Simulation summary

Within hybrid DFT (HSE06), CuCd2InSe4 [Cm] ((010) biaxial strain, ε = +2%) is found to have a calculated direct band gap of 0.562 eV. Measurements on unstrained CuCd2InSe4 (alloy, F-43m) find a band gap of 1.05 eV.

YNiP2 [I-4m2] was studied in hybrid DFT (HSE06), where its ΔHf equals -1.15 eV atom⁻¹.